Simulation summary

compound  symmetry  system  functional  remark  result  measured
NbNi2Sc  Pm  -  RPBE  -  density of states within about 0.2 eV of the Fermi level 0.771 states/eV per atom; mean Fermi velocity 1.956 10⁵ m/s  -
ordered Hf0.5Zr0.5O2  I4_1/a  +3% biaxial strain in the (001) plane  DFT (PBEsol)  -  strain normal to the (001) plane -1.044 %  -
ordered MnSe0.5Te0.5  P-6m2  +0.5% biaxial strain in the (11-20) plane  DFT (PBE)  -  volume 21.2 Å³ per atom  -
O8SiTi3  C2/m  +1% biaxial strain in the (001) plane  PET-OMat-S+D3(BJ) (machine-learned potential)  -  energy relative to the unstrained cell 2.048 meV/atom; mean in-plane stress, positive in tension 3.335 GPa  -
TiTaSiGe  Pmmm  +2% uniaxial strain along [100], other dimensions held  AM05  -  density of states within about 0.2 eV of the Fermi level 0.509 states/eV per atom  -
Ge3Ni2PdTaTi2  Amm2  -1.5% biaxial strain in the (001) plane  DFT (PBEsol)  -  lattice constant a 3.653 Å; lattice constant b 10.57 Å; lattice constant c 6.515 Å; density 9.484 g/cm³; mean distance to the nearest neighbour 2.437 Å; shortest distance from Ta to its first shell of neighbours 2.593 Å  -
ordered W0.5Mo0.5Te2  P-3m1  +1.6% biaxial strain in the (0001) plane  DFT-LDA  doubtful  mean electron effective mass 0.54 electron masses  -
RuCoNi2  Cc  -1.2% uniaxial strain along [100]  DFT (PBE)  -  density of states within about 0.2 eV of the Fermi level 1.458 states/eV per atom; spin polarisation near the Fermi level -31.79 %; largest spin moment on one atom 1.608 μB; energy relative to the unstrained cell 1.671 meV/atom; uniaxial stress, positive in tension -3.618 GPa  -
CsSi  I41/acd  +1.5% biaxial strain in the (100) plane  MACE-MPA-0 (machine-learned potential)  -  volume 40.0 Å³ per atom  unstrained CsSi (P-43n): volume 38.53 Å³/atom (293 K, diffraction)
wurtzite CdTe  P63mc  -3% biaxial strain in the (0001) plane, other dimensions held  DFT (PBE)  -  mean electron effective mass 0.07 electron masses  unstrained CdTe (F-43m): electron mass 0.096 m_e
HgPbTe2  R-3m  -  DFT (PBEsol)  -  lattice constant a 4.412 Å; lattice constant c 21.33 Å; density 9.184 g/cm³; mean distance to the nearest neighbour 3.076 Å  -
Sb2Br2ClI3  -  sheet  PBEsol+D3  doubtful  ionization potential 6.10 eV  -
LiScS2  C2/m  on the lattice of LiVS2  DFT (PBEsol)  -  mean distance to the nearest neighbour 2.449 Å; mean distance from the Sc site to its 6 nearest neighbours 2.471 Å  -
AlGa4InN6  Cm  -  DFT (PBE)  -  shortest distance from Al to its first shell of neighbours 1.900 Å; longest distance from Al to its first shell of neighbours 1.930 Å  -
InAl5  P2/m  +2.4% uniaxial strain along [001]  DFT (PBE)  -  volume 18.6 Å³ per atom  -
LuH3O3  P63  -  DFT (PBEsol)  -  volume 8.0 Å³ per atom  -
Bi2Cl8S2Zn3  C2/m  -  PBE+D3(BJ)  -  shortest distance from Bi to its first shell of neighbours 2.663 Å; longest distance from Bi to its first shell of neighbours 3.063 Å  -
HfZrNbN3  P-3m1  P-3m1 order with 0% unlike pairs  DFT (PBE)  -  density 9.706 g/cm³; mean distance to the nearest neighbour 2.245 Å; lattice constant a 3.197 Å; lattice constant c 15.64 Å  -
Fe2ReSi7  Cmcm  -  DFT (PBE)  -  volume 13.4 Å³ per atom  -
Bi2MnSe2Te2  R3m  -2% biaxial strain in the (0001) plane  rev-vdW-DF2  -  net magnetic moment 0.71 μB per atom  -
ordered Ta0.25Nb0.75P  C2  -  DFT (PBEsol)  -  volume 15.5 Å³ per atom  -
β-zirconium  Im-3m  -  DFT (PBEsol)  -  volume 21.8 Å³ per atom  volume 23.72 Å³/atom (diffraction)
CoFe3Li4O8  R-3m  -  DFT (PBEsol)  -  lattice constant a 5.767 Å; lattice constant c 14.40 Å; density 4.591 g/cm³; mean distance to the nearest neighbour 1.997 Å; shortest distance from Co to its first shell of neighbours 1.935 Å; longest distance from Co to its first shell of neighbours 1.935 Å  -
bcc barium metal  -  -  PBE+D3(BJ)  -  density of states within about 0.2 eV of the Fermi level 1.073 states/eV per atom; elastic constant C11 8.12 GPa; elastic constant C12 8.14 GPa; elastic constant C44 10.27 GPa  C11 12.6 GPa (single crystal), C12 8 GPa (single crystal), C44 10 GPa (bcc)